Computed values

| Crystal | Symmetry | System | Theory | Result | experimental value |
|---|---|---|---|---|---|
| chalcopyrite BeSiN2 | - | - | GGA-PBE | unit-cell edge length a 4.074 angstrom; c 8.167 angstrom; mass density 3.190 g cm⁻³; mean NN distance 1.760 angstrom; minimum first-shell coordination distance d_min of Be 1.776 angstrom; maximum first-shell Be–neighbour separation r_max 1.776 angstrom | BeSiN2 (wurtzite, P63mc): density = 3.24 g/cm³ (X-ray density) |
| BaTb2Co2O7 | C2/m | - | PBE+U | unit-cell edge length a 5.552 angstrom; cell length b 19.80 angstrom; c 5.434 angstrom; cell angle beta (conventional cell) 90.00 degrees | - |
| CoPtGeSi | Pmc2_1 | -1.5% uniaxial strain along [100] | GGA-PBE | unit-cell edge length a 3.424 angstrom; cell length b 6.159 angstrom; c 5.409 angstrom; mass density 10.33 g cm⁻³; mean NN distance 2.332 angstrom; minimum first-shell coordination distance d_min of Ge 2.357 angstrom | - |
| AlGaIn2S6 | P-6m2 | at 1 GPa | r²SCAN | unit-cell edge length a 3.939 angstrom; c 15.38 angstrom; mass density 4.168 g cm⁻³; mean NN distance 2.432 angstrom; minimum first-shell coordination distance d_min of Al 2.274 angstrom; maximum first-shell Al–neighbour separation r_max 2.450 angstrom | - |
| SiO2 | P1 | -1% biaxial strain in the (001) plane | GGA-PBEsol | unit-cell edge length a 4.900 angstrom; cell length b 7.060 angstrom; c 7.194 angstrom; mass density 1.935 g cm⁻³; mean NN distance 1.629 angstrom; minimum first-shell coordination distance d_min of Si 1.617 angstrom | unstrained SiO2 (α-tridymite, triclinic (pseudo-orthorhombic), P1): density = 2.281 g/cm³ |
| Pd2FeGe2 | Pmma | - | GGA-PBE | unit-cell edge length a 5.390 angstrom; cell length b 3.930 angstrom; c 7.603 angstrom | - |
| GaBP2 | R3m | +2% biaxial strain in the (0001) plane | GGA-PBE | unit-cell edge length a 3.616 angstrom; c 17.62 angstrom; mass density 3.557 g cm⁻³; mean NN distance 2.098 angstrom; minimum first-shell coordination distance d_min of Ga 2.289 angstrom; maximum first-shell Ga–neighbour separation r_max 2.363 angstrom | - |
| CrNaO2 | C2/m | -4.5% biaxial strain in the (001) plane | GGA-PBEsol | unit-cell edge length a 4.818 angstrom; cell length b 2.846 angstrom; c 5.724 angstrom; mass density 4.735 g cm⁻³; mean NN distance 2.049 angstrom; minimum first-shell coordination distance d_min of Cr 1.968 angstrom | - |
| Cd2STe | P3m1 | -1% uniaxial strain along [11-20] | GGA-PBEsol | unit-cell edge length a 4.366 angstrom; c 14.30 angstrom; mass density 5.451 g cm⁻³; mean NN distance 2.622 angstrom; minimum first-shell coordination distance d_min of Cd 2.516 angstrom; maximum first-shell Cd–neighbour separation r_max 2.824 angstrom | - |
| Fe2CoNiB4 | Pm | +3% biaxial strain in the (010) plane | GGA-PBEsol | unit-cell edge length a 4.057 angstrom; cell length b 2.901 angstrom; c 5.361 angstrom; mass density 7.175 g cm⁻³; mean NN distance 1.944 angstrom; minimum first-shell coordination distance d_min of Co 2.101 angstrom | - |
| HfPbO2S | Pmm2 | at 12 GPa | GGA-PBEsol | unit-cell edge length a 4.007 angstrom; cell length b 4.899 angstrom; c 4.007 angstrom; mass density 9.495 g cm⁻³; mean NN distance 2.257 angstrom; minimum first-shell coordination distance d_min of O 2.002 angstrom | - |
| AlPdLi2 | F-43m | - | GGA-PBEsol | unit-cell edge length a 6.035 angstrom; mass density 4.450 g cm⁻³; mean NN distance 2.613 angstrom | a = 6.033 Å (diffraction) |
| Al3GaSc2N6 | P3m1 | - | LDA | unit-cell edge length a 2.977 angstrom; c 14.47 angstrom; mass density 4.854 g cm⁻³; mean NN distance 2.077 angstrom | - |
| RuCa2O4 | Cmce | +1.5% uniaxial strain along [010] | GGA-PBEsol | unit-cell edge length a 12.42 angstrom; cell length b 5.314 angstrom; c 5.194 angstrom; mass density 4.751 g cm⁻³; mean NN distance 2.052 angstrom; minimum first-shell coordination distance d_min of O 1.919 angstrom | - |
| PtZrAs2Cl2 | P2/m | at 1.5 GPa | r2SCAN+D3(BJ) | unit-cell edge length a 6.045 angstrom; cell length b 3.868 angstrom; c 6.253 angstrom; mass density 6.615 g cm⁻³; mean NN distance 2.472 angstrom; minimum first-shell coordination distance d_min of Cl 2.481 angstrom | - |
| α-Bi | - | -1% biaxial strain in the (0001) plane | r²SCAN | unit-cell edge length a 4.489 angstrom; c 12.57 angstrom; mass density 9.494 g cm⁻³; mean NN distance 3.060 angstrom; minimum first-shell coordination distance d_min of Bi 3.060 angstrom; maximum first-shell Bi–neighbour separation r_max 3.644 angstrom | unstrained Bi (native bismuth, R-3m): density = 9.8 g/cm³; unstrained Bi (trigonal, hexagonal axes, R-3m): a = 4.537, c = 11.838 Å |
| Bi2In2Ni3 | C2/m | +1.5% biaxial strain in the (100) plane | r²SCAN | unit-cell edge length a 12.66 angstrom; cell length b 4.195 angstrom; c 5.552 angstrom; mass density 9.851 g cm⁻³; mean NN distance 2.622 angstrom; minimum first-shell coordination distance d_min of Bi 2.630 angstrom | - |
| Cr2FeRuN | P4/mmm | at 3 GPa | GGA-PBEsol | unit-cell edge length a 3.753 angstrom; c 3.658 angstrom; mass density 8.859 g cm⁻³; mean NN distance 2.006 angstrom; minimum first-shell coordination distance d_min of N 1.829 angstrom; maximum first-shell N–neighbour separation r_max 1.877 angstrom | - |
| Al9Gd2Ca3 | R3m | - | PBE+U | unit-cell edge length a 5.596 angstrom; c 34.20 angstrom | - |
| GeSi5N8 | Pm | -2.4% biaxial strain in the (010) plane | LDA | unit-cell edge length a 7.456 angstrom; cell length b 2.960 angstrom; c 7.479 angstrom; mass density 3.769 g cm⁻³; mean NN distance 1.710 angstrom; minimum first-shell coordination distance d_min of N 1.691 angstrom | - |
| ZrSi3C2Ge2 | R3m | at 2.5 GPa | GGA-PBEsol | unit-cell edge length a 3.048 angstrom; c 43.44 angstrom; mass density 4.913 g cm⁻³; mean NN distance 2.128 angstrom; minimum first-shell coordination distance d_min of Ge 2.465 angstrom; maximum first-shell Ge–neighbour separation r_max 2.653 angstrom | - |
| KNiHfF7 | Cmcm | - | PBE+U | unit-cell edge length a 6.525 angstrom; cell length b 11.08 angstrom; c 8.026 angstrom | - |
| In2GaAlN4 | Fmm2 | - | GGA-PBE | unit-cell edge length a 6.726 angstrom; cell length b 13.52 angstrom; c 9.463 angstrom; mass density 5.902 g cm⁻³; mean NN distance 1.986 angstrom | - |
| Li3NaH4 | Pmmm | -0.75% biaxial strain in the (100) plane | GGA-PBE | unit-cell edge length a 2.983 angstrom; cell length b 4.240 angstrom; c 6.006 angstrom; mass density 1.046 g cm⁻³; mean NN distance 2.045 angstrom; minimum first-shell coordination distance d_min of Li 1.993 angstrom | - |
| Li2Br3 | R-3c | at 8 GPa | GGA-PBEsol | unit-cell edge length a 6.313 angstrom; c 15.88 angstrom; mass density 4.611 g cm⁻³; mean NN distance 2.438 angstrom; minimum first-shell coordination distance d_min of Br 2.438 angstrom; maximum first-shell Br–neighbour separation r_max 2.543 angstrom | - |
| Ge3SiO8 | C2 | -1.6% biaxial strain in the (010) plane | GGA-PBE | unit-cell edge length a 7.090 angstrom; cell length b 7.244 angstrom; c 7.088 angstrom; mass density 3.412 g cm⁻³; mean NN distance 1.709 angstrom; minimum first-shell coordination distance d_min of Si 1.636 angstrom | - |
| CdPbTe2 | R-3m | +2.4% uniaxial strain along [0001] | r²SCAN | unit-cell edge length a 4.426 angstrom; c 22.37 angstrom; mass density 7.545 g cm⁻³; mean NN distance 3.117 angstrom; minimum first-shell coordination distance d_min of Te 3.069 angstrom; maximum first-shell Te–neighbour separation r_max 3.263 angstrom | - |
| L12 TaCo3 | Pm-3m | +1.5% biaxial strain in the (111) plane | GGA-PBEsol | unit-cell edge length a 3.614 angstrom; mass density 12.59 g cm⁻³; mean NN distance 2.536 angstrom; minimum first-shell coordination distance d_min of Co 2.536 angstrom; maximum first-shell Co–neighbour separation r_max 2.575 angstrom; strain perpendicular to the (111) plane -0.837 % | unstrained TaCo3 (α cP4, Pm-3m): a = 3.61 Å; unstrained TaCo3 (α, Cu3Au type, Pm-3m): density = 12.25 g/cm³ (X-ray density, metastable phase, X-ray diffraction) |
| TcN | P6_3/mmc | -1.2% biaxial strain in the (0001) plane | GGA-PBE | unit-cell edge length a 2.773 angstrom; c 5.741 angstrom; mass density 9.722 g cm⁻³; mean NN distance 2.150 angstrom; minimum first-shell coordination distance d_min of Tc 2.150 angstrom; maximum first-shell Tc–neighbour separation r_max 2.150 angstrom | - |
| Te2GeO6 | P2_1/c | +3% uniaxial strain along [001] | GGA-PBEsol | unit-cell edge length a 5.256 angstrom; cell length b 6.715 angstrom; c 9.182 angstrom; mass density 5.270 g cm⁻³; mean NN distance 1.901 angstrom; minimum first-shell coordination distance d_min of Ge 1.896 angstrom | - |
| Sn4In2Ru4Gd | I-42m | - | PBE+U | unit-cell edge length a 7.029 angstrom; c 9.694 angstrom | - |
| Ni2CoFe | F-43m | at 3 GPa | GGA-PBE | unit-cell edge length a 5.609 angstrom; mass density 8.741 g cm⁻³; mean NN distance 2.429 angstrom; minimum first-shell coordination distance d_min of Co 2.429 angstrom; maximum first-shell Co–neighbour separation r_max 2.429 angstrom; (V − V_0)/V_0 -1.516 % | - |